Simulation summary

| Crystal | Space group | System | lab value | Method | Result |
|---|---|---|---|---|---|
| Ga4BPAs4 | Imm2, #44 | (100) biaxial strain, ε = -1% | - | BLYP | calculated smallest direct gap 0.155 eV |
| BaPbAl4Se4Te4 | C222 | - | - | evGW0@r2SCAN | calculated smallest direct gap 2.835 eV; median energy of the optical transitions 5.497 eV |
| Na2TlNbO4 | I-42m, #121 | (110) biaxial strain, ε = -1% | - | DFT-LDA | calculated smallest direct gap 3.497 eV |
| calcium thioaluminate | I422, #97 | - | CaAl2S4 (Fddd): band gap 4.63 eV (single crystal, 300 K, optical energy gap) | GW (G0W0@r2SCAN) | calculated smallest direct gap 5.621 eV |